Calculated properties

formula; space group; system; functional; remark; work function [eV]; observed
Ag-Cu-Al compound Ag4CuAl3; P2/m, #10; (110) slab, 12.3 Å thick film; r²SCAN; -; 4.55; -
Ca-Ga-Al compound Ca4Ga2Al; R-3m, #166; (0001) slab, 16.7 Å thick film; PBEsol; -; 2.44; -
Ca-Ag compound Ca2Ag; P-62m, #189; (10-10) slab, 21.2 Å thick film; GAM; -; 2.67; -
HfSi2C3; Imm2; (100) surface, 4.8 Å film; PBEsol; -; 4.31; -
IrCo4Pt; P-3m1; (10-10) surface, 6.8 Å film; PBEsol; -; 4.97; -
calcium rhodium germanide CaRh2Ge2; I4/mmm, #139; (100) slab, 4.1 Å thick film; LDA; -; 4.50; -
cesium tantalum bromide Cs2TaBr6; Fm-3m, #225; (110) slab, 3.8 Å thick film; HSE06; -; 3.69; -
hafnium germanide HfGe; -; (001) thin film, thickness ≈ 10 Å, Ni substituted for the outermost Ge; HSE06; -; 3.95; -
Ti-Ir-Rh compound Ti3IrRh2; P4/mmm, #123; (101) slab, 8.4 Å thick film; HSE06; -; 3.58; -
Pd-Au-In compound PdAu3In2; C2/m, #12; (100) slab, 12.0 Å thick film; OFR2; -; 4.36; -
MgYAuAg; -; (110) film, about 7 Å thick, with Hg for the outermost Ag; TM; -; 3.59; -
Au (110); C2/m, #12; 9.9 Å thick film; vdW-DF-cx; doubtful; 5.41; Au (fcc, Fm-3m): work function = 5.37 eV ((110) face)
rhodium manganese telluride RhMn3Te8; -; two-dimensional crystal; r²SCAN; -; 4.71; -
AlB2-type Ga2Ba (11-20); P6/mmm, #191; 4.4 Å thick film; TM; -; 2.65; -
Hf-Pd-Ni-Al compound Hf3PdNi2Al3; P-62m, #189; (10-10) slab, 6.0 Å thick film; HSE06; -; 4.07; -
yttrium manganese germanide YMnGe; -; (001) thin film, ≈14-Å-thick layer with the outermost Y substituted by Mg, indices in the ordered crystal's lattice basis; PBEsol; -; 3.42; -
V-Pd-Zn compound VPd2Zn; P4/mmm, #123; (110) slab, 5.8 Å thick film; r2SCAN+D3(BJ); -; 4.57; -
hafnium zirconium niobium nitride Hf2Zr2Nb3N7; C2/m, #12; (100) slab, 9.9 Å thick film; TM; -; 3.15; -
TiPo (11-20); P6_3/mmc, #194; 5.6 Å thick film; LDA; -; 4.01; -
La-Ir-Au-Ga compound LaIrAuGa2; P4/nmm, #129; (100) slab, 8.6 Å thick film; PBEsol; -; 3.70; -
Nb4Pt; C2/m; (100) surface, 13.2 Å film; PBEsol; -; 3.69; -
V-Pd compound V2Pd3; Cmcm, #63; (110) slab, 8.9 Å thick film; r2SCAN+rVV10; -; 4.08; -
Ti-Rh compound TiRh8; -; (110) thin film, slab thickness ca. 11 Å, Miller indices {100} in the underlying cubic lattice, Ru substitution at the outermost Rh positions; HSE06; -; 4.70; -
Ir-Pt compound IrPt; P4/nmm, #129; (100) slab, 9.6 Å thick film; HSE06; -; 5.09; -